{"compound": "Cd₃TeSe₂", "space_group": "P3m1", "system": "start: r²SCAN, carriers: electrons", "method": "G0W0 from r²SCAN", "G₀W₀ conduction-band effective mass in the light-mass direction [m_e]": 0.10, "G0W0 electron effective mass along the heaviest direction [m_e]": 0.12, "assured DOS mass md* for electrons from G₀W₀ [m_e]": 0.11, "electron Fermi-surface complexity factor from one-shot GW": 0.9, "assured Nv*K* for electrons from one-shot GW": 0.9}
{"compound": "La₄InSb₂ (lanthanum indium antimonide)", "space_group": "I4̄2d", "system": "(100) surface", "method": "r²SCAN+rVV10", "specific surface energy [J m-2]": 0.94}
{"compound": "Ba₂ZnTeO₆", "space_group": "Fm3̄m", "system": "gap: own, wavelength: 532, pitch: 239, height: 266", "method": "r²SCAN, with independent particles", "532 nm refractive index (RI) of the film": 2.24, "optical constant k of the film at 532 nm": 0.13}
{"compound": "SmTaN2", "space_group": "P63/mmc", "method": "r2SCAN", "enthalpy of formation [eV atom⁻¹]": -1.48}
{"compound": "CuCd₂GaSe₄ (copper cadmium gallium selenide)", "space_group": "I4̄2m", "system": "temperature: 300, grain: 20, mass of: Cd, mass: 65.4", "method": "Boltzmann equation in r²SCAN, with Cd's mass set to 65.4", "κl,avg (300 K, BTE, r2SCAN, mass of one element modified) [W/(m K)]": 3.92, "largest eigenvalue of κ_lat (r2SCAN, phonon BTE, T = 300 K, one element's mass altered) [W/(m K)]": 3.97, "r2SCAN BTE phonon thermal conductivity κph in the direction of poorest heat conduction at 300 K, with one element assigned a different mass [W/(m K)]": 3.82, "ratio of maximum to minimum directional lattice thermal conductivity at 300 K from the Boltzmann transport equation with r2SCAN and an altered atomic mass for one element": 1.04, "isotopically pure average lattice thermal conductivity at 300 K (r2SCAN, BTE, one element's mass changed) [W/(m K)]": 3.96, "mean fractional linewidth ⟨Γ/ω⟩ at T = 300 K from the phonon BTE (r2SCAN, one element assigned a different mass) [%]": 2.24}
{"compound": "Sm₂ReO₅ (samarium rhenium oxide)", "space_group": "P4/n", "method": "r2SCAN", "bulk modulus [GPa]": 147}
{"compound": "CaVO₂ (calcium vanadium oxide)", "space_group": "R3̄m", "method": "r2SCAN", "min. optical phonon freq. [1/cm]": 217}
{"compound": "CaTi5O11", "space_group": "Pnma", "method": "r2SCAN", "bulk modulus [GPa]": 178}
{"compound": "La₂Te (lanthanum telluride)", "space_group": "I4/mmm", "system": "(110) surface", "method": "r²SCAN+rVV10", "specific surface energy [J m-2]": 0.95}
{"compound": "TiSi (titanium silicide)", "space_group": "Fm3̄m", "method": "r2SCAN", "average volume per atom [A^3/atom]": 16.5}
{"compound": "Sr₂CaAs₂ (strontium calcium arsenide)", "space_group": "Ibam", "method": "r²SCAN+rVV10", "elastic shear modulus [GPa]": 20, "tensile modulus [GPa]": 52}
{"compound": "ScHf₄TaGe₄ (scandium hafnium tantalum germanide)", "space_group": "P4/m", "method": "r2SCAN", "elastic shear modulus [GPa]": 90, "tensile modulus [GPa]": 222}
{"compound": "Mn₃GeN", "space_group": "I4/mcm", "observed": "saturation moment per atom 0.158 μB (T4 tetragonal, approximate, extrapolated to 0 K and infinite field)", "method": "r2SCAN", "magnetization M [μB/atom]": 0.65}
{"compound": "ilmenite-type LiAsO3", "space_group": "R-3", "method": "r²SCAN+rVV10", "κph,a (300 K, r2SCAN BTE) [W/(m K)]": 29.38, "lattice contribution to the thermal conductivity along b at 300 K (Boltzmann transport, r2SCAN meta-GGA) [W/(m K)]": 29.38, "lattice thermal conductivity along the c axis at 300 K (BTE, r2SCAN) [W/(m K)]": 8.14, "mean free path above which phonons carry half of the heat at 300 K (Boltzmann transport, r²SCAN) [nm]": 56.5, "Tr(κL)/3 of the isotopically pure material at 300 K (BTE, r2SCAN functional) [W/(m K)]": 22.42, "four-phonon contribution to the total scattering rate of heat-carrying phonons at 300 K (BTE, r2SCAN) [%]": 6.0}
{"compound": "otavite (CdCO3)", "space_group": "R-3c", "observed": "formation enthalpy -750.6 kJ/mol, or -1.556 eV/atom", "method": "optB86b-vdW", "enthalpy of formation [eV atom⁻¹]": -1.46}
{"compound": "Th3OsTe2", "space_group": "C2/m", "system": "(021) surface", "method": "r2SCAN", "specific surface energy [J m-2]": 0.92}
{"compound": "GaN (gallium nitride)", "method": "TASK", "computed direct–fundamental bandgap difference (TASK) [eV]": 0.00}
{"compound": "BiSb3Te6", "space_group": "R3m", "system": "temperature: 300, bands: hse06", "method": "Boltzmann transport at a constant relaxation time (r²SCAN's bands fitted to HSE06's, with spin-orbit coupling)", "Seebeck coefficient S at 300 K and zero doping [μV/K]": 135}
{"compound": "chalcopyrite CuAlSe₂", "observed": "density 4.7 g/cm³ (chalcopyrite)", "method": "r²SCAN+rVV10", "mass per unit volume [g/cc]": 4.83, "energy relative to competing phases [meV/atom]": -35, "cohesion energy [eV atom⁻¹]": 4.05}
{"compound": "MnVO4", "space_group": "Cmcm", "method": "r²SCAN+U", "highest zone-centre vibrational wavenumber excluding the longitudinal-optical (LO) shift [1/cm]": 971, "IR intensity ratio I_max/ΣI [%]": 39, "IIR of the most intense line [km/mol per formula unit]": 2049, "volume-normalised total infrared band strength [km/mol per Å³]": 74.86, "frequency ω of the phonon with the highest infrared intensity [1/cm]": 627}
{"compound": "scheelite-type YVO4", "space_group": "I41/a", "observed": "YVO4 (I41/amd): optical gap 3.7 eV (powder, 295 K, inflection point of the photoluminescence excitation edge)", "method": "HSE06", "computed E_gap [eV]": 4.40}
{"compound": "half-Heusler MnNiSb", "space_group": "F4̄3m", "method": "G0W0 from PBEsol", "τe at 2 eV (G₀W₀, PBEsol starting point) [fs]": 5.1, "hot-electron inelastic scattering length at 2 eV by G0W0 starting from PBEsol [nm]": 2.1, "hot-electron inelastic scattering length at 5 eV by G0W0 starting from PBEsol [nm]": 1.4, "quasihole lifetime at 2 eV from one-shot GW on top of PBEsol [fs]": 7.8, "hot-hole inelastic scattering length at 2 eV by G0W0 starting from PBEsol [nm]": 1.1, "PBEsol-based G₀W₀ electron inelastic mean free path ratio (majority over minority spin) at 2 eV": 4.1}
{"compound": "spessartine (Mn₃Al₂Si₃O₁₂)", "observed": "density 4.2 g/cm³ (spessartine, specific gravity)", "method": "r²SCAN+U", "mass per unit volume [g/cc]": 4.19, "energy relative to competing phases [meV/atom]": -19}
{"compound": "YMgGa3", "space_group": "I-4m2", "method": "r2SCAN", "enthalpy of formation [eV atom⁻¹]": -0.47}
{"compound": "stannite Cu2CdSiTe4", "space_group": "I-42m", "method": "an optimally tuned hybrid with spin-orbit coupling", "computed E_gap [eV]": 1.26}
{"compound": "Fe₉Ti₇O₂₄ (iron titanium oxide)", "space_group": "P1", "method": "r²SCAN+U", "bulk modulus [GPa]": 189}
{"compound": "InAlSb₂ (indium aluminum antimonide)", "space_group": "P4̄m2", "method": "HSE06", "HSE06 conduction-band complexity factor": 1.3, "HSE06 conduction-band effective mass in the light-mass direction [m_e]": 0.10, "HSE06 conduction-band effective mass in the heavy-mass direction [m_e]": 0.13, "HSE06 minimum direct CB1–CB2 splitting near the CBM [eV]": 0.25, "assured Fermi surface complexity factor for electrons from HSE06": 0.9, "assured conduction-band density of states effective mass at the HSE06 level [m_e]": 0.07}
{"compound": "Na₃HgF₇ (sodium mercury fluoride)", "space_group": "Cm", "method": "HSE06", "computed minimum direct band gap [eV]": 1.16}
{"compound": "TiSn9O20", "space_group": "C2/m", "method": "HSE06 with independent particles", "HSE06 Abbe number": 31.8, "HSE06 high-frequency dielectric constant in the independent-particle approximation": 3.79, "HSE06 absorption coefficient at 193 nm [per μm]": 28.48}
{"compound": "GaSbO₃", "space_group": "P2₁/c", "method": "HSE06", "computed minimum direct band gap [eV]": 3.24, "computed band-gap energy (incl. SOC) [eV]": 3.20, "mass per unit volume [g/cc]": 5.96, "energy relative to competing phases [meV/atom]": 55}
{"compound": "Zr2SnC MAX phase", "space_group": "P63/mmc", "method": "phonons alone in r²SCAN, at 300 K", "r2SCAN electron mean free path at 300 K [nm]": 9.1}
{"compound": "ZnSiF₆", "space_group": "R3̄", "method": "HSE06", "computed E_gap [eV]": 8.60}